[DFT-PBEsol] Cd6MgSe3Te4 (R3m, #160): theoretical energy gap = 0.22 eV
[DFT (LDA)] Na2MnSnBr6 (R3): magnetic moment per atom = 0.50 Bohr magnetons per atom
[DFT-PBEsol] ordered Sr0.5Ca0.5FBr (P-1, #2): E_form = -3.08 eV per atom
[SevenNet-l3i5 (machine-learned potential)] MgZnGeO4 (Imma, #74): bulk modulus B = 161 GPa
[r²SCAN+D3(BJ)] Pt3SSe5 (R3, #146): density of electronic states g(E) within roughly 0.4 eV on either side of the Fermi level = 0.146 states/eV per atom
[PET-OMat-S (machine-learned potential)] NaMoTl2F6 (Fm-3m, #225): wavenumber of the lowest-lying optical phonon at the Brillouin zone centre (negative if imaginary) = -38.40 1/cm
[SCAN] ordered Ga0.25Al0.75As0.75Sb0.25 (P3m1, #156): theoretical energy gap = 0.45 eV
[DFT-r2SCAN] CrFe2Ir9 (P-3m1) (remark: doubtful: two programs disagree under PBEsol): magnetic moment per atom = 0.70 Bohr magnetons per atom
[DFT-PBEsol] Cu2BiAlOSe3 (P1, #1) (remark: doubtful: it relaxed to a cell whose proportions differ from the given one's by over 8%): aggregate shear-wave velocity V_S = 1.894 km s⁻¹, θ_D^el = 233.8 K
[DFT (LDA)] FeIr3 (P4/mmm, #123), +3.6% biaxial strain in the (110) plane: theoretical energy gap = 0.00 eV
[PET-OMAD-S (machine-learned potential)] D022 VNi3 (I4/mmm), -0.75% biaxial strain in the (001) plane: mean atomic volume = 10.7 A^3/atom [measured: unstrained VNi3 (I4/mmm): volume 11.14 Å³/atom (diffraction)]
[DFT-r2SCAN] Ba4O3 (P-43m, #215) (remark: without LO-TO splitting): highest-frequency Γ mode without LO–TO splitting = 327 1/cm
[PBEsol+DMFT] Nb3Au (P4/mmm, #123): maximum dynamically screened moment of a d shell in the paramagnetic state = 0.132 Bohr magnetons, largest instantaneous d-shell magnetic moment = 1.762 Bohr magnetons, quasiparticle mass renormalization = 1.112
[MACE-MPA-0 (machine-learned potential)] TiCu4Al3 (I4/mmm, #139): elastic tensor component C44 = 78.37 GPa, Poisson's ratio (Voigt–Reuss–Hill average) = 0.322, polycrystalline longitudinal sound velocity = 5.834 km s⁻¹, aggregate shear-wave velocity V_S = 2.989 km s⁻¹, θ_D^el = 417.6 K
[DFT-PBEsol] AgInC4N4 (P-43m, #215): wavenumber of the lowest-lying optical phonon at the Brillouin zone centre (negative if imaginary) = 41.12 1/cm, direction-averaged optical dielectric constant = 2.337, orientationally averaged refractive index in the long-wavelength limit = 1.529, linear birefringence (e-ray index minus o-ray index) = 0.000
[DFT-HSE06] CoCN2 (P63/mmc, #194), -1% biaxial strain in the (0001) plane: wavenumber of the lowest-lying optical phonon at the Brillouin zone centre (negative if imaginary) = 79.74 1/cm
[DFT-PBEsol] BaLa2SnO6 (R3, #146), +3% uniaxial strain along [0001]: strain energy E_s = 3.081 meV atom⁻¹, uniaxial stress (tension positive) = 2.014 GPa
[r²SCAN+D3(BJ)] Ga2AlTe3 (C2/m, #12), +2.4% uniaxial strain along [010], other dimensions held: wavenumber of the lowest-lying optical phonon at the Brillouin zone centre (negative if imaginary) = 41.66 1/cm
[DFT-PBEsol] MnCuPt8 (P4/m) (remark: not the ground state): mean atomic volume = 14.5 A^3/atom
[rVV10] W2MoS6 (Cm, #8) (remark: without LO-TO splitting): highest-frequency Γ mode without LO–TO splitting = 427 1/cm
[DFT-HSE06] Sn2CSi5 (P-42m, #111): bulk modulus B = 92 GPa
[v2-sregTM] GaAl2B2N5 (R3m, #160), -2.25% biaxial strain in the (0001) plane, other dimensions held: theoretical direct gap E_g,dir = 3.716 eV
[HSE12s] RhMn (Pm-3m, #221), on the lattice of RhGa: theoretical energy gap = 0.00 eV
[DFT-r2SCAN] Ca8Cd3Ag (P422, #89), on the lattice of Ca8Zn3Ag: mean NN distance = 3.205 angstrom, mean distance between the cadmium site and the 10 closest atoms = 3.261 angstrom
[BEEF-vdW] ordered Rb0.8K0.2H (R-3m, #166): elastic tensor component C33 = 22.65 GPa, elastic tensor component C44 = 9.44 GPa, Poisson's ratio (Voigt–Reuss–Hill average) = 0.193, polycrystalline longitudinal sound velocity = 3.176 km s⁻¹, aggregate shear-wave velocity V_S = 1.958 km s⁻¹, θ_D^el = 212.7 K
[DFT (LDA)] HfSnO4 (I-4m2, #119) (remark: doubtful: it includes the strain energy of another functional's geometry): E_form = -2.87 eV per atom
[PET-OMAD-S (machine-learned potential)] LaLuY2O6 (Pm, #6), -0.5% uniaxial strain along [100] (remark: doubtful: it relaxed to a cell whose proportions differ from the given one's by over 8%): mean atomic volume = 14.0 A^3/atom
[PBEsol+DMFT] RbKAgRhH6 (P3m1, #156): maximum dynamically screened moment of a d shell in the paramagnetic state = 0.000 Bohr magnetons, largest instantaneous d-shell magnetic moment = 1.069 Bohr magnetons
[DFT-r2SCAN] ordered GaAs0.75P0.25 (Cm, #8): ρ = 5.025 g cm⁻³, mean NN distance = 2.409 angstrom, length of lattice vector a = 14.73 angstrom, unit-cell edge length b = 3.955 angstrom, c-axis length = 6.848 angstrom, angle between the a and c axes of the conventional cell = 117.7 deg
[DFT-r2SCAN] Cu3AsS4 (P-43m, #215), +2% biaxial strain in the (111) plane: theoretical energy gap = 0.00 eV [measured: unstrained Cu3AsS4 (Pmn21): band gap 1.24 eV]
[DFT-r2SCAN] D022 VPd3 (I4/mmm), +2% biaxial strain in the (001) plane, other dimensions held: magnetic moment per atom = 0.40 Bohr magnetons per atom
[rev-vdW-DF2] Sb2S2Te (R3m, #160): E_form = -0.28 eV per atom